compound  space group  system  experimental value  functional  V/N [A^3/atom]
rock-salt AsGa  No. 225  -  AsGa (F-43m): volume 22.59 Å³/atom (diffraction)  PET-OMAD-S (machine-learned potential)  19
AsB2Sb  No. 156  -  -  PBE  16
YAP (AlO3Y)  -  -  AlO3Y (P63/mmc): volume 12.34 Å³/atom (diffraction)  PBE  10
CoCuFe2  No. 123  -  -  PBEsol  11
PdAu4Cu3Sn4  C2/m  -1.2% uniaxial strain along [001]  -  SevenNet-0 (machine-learned potential)  19
CoNiO10Zn8  No. 8  -  -  PBE+U  12
Al3As2P  No. 44  -  -  MACE-MPA-0 (machine-learned potential)  22
ordered WS1.25Se0.75  No. 6  Pm-ordered, unlike-pair fraction 35%  -  MACE-MPA-0+D3(BJ) (machine-learned potential)  19